How well do first-principles methods describe Ba2TbSbO6 (Fm-3m)?

Volume: lab: 15.09 Å³/atom (diffraction) | calculated: GGA-PBEsol 14.96 Å³/atom; SevenNet-l3i5 (machine-learned potential) 15.59 Å³/atom; HSE 15.05 Å³/atom; MACE-MPA-0 (machine-learned potential) 15.57 Å³/atom; r²SCAN 15.13 Å³/atom
Lattice constant a: lab: 8.452 Å (diffraction) | calculated: GGA-PBEsol 8.426 Å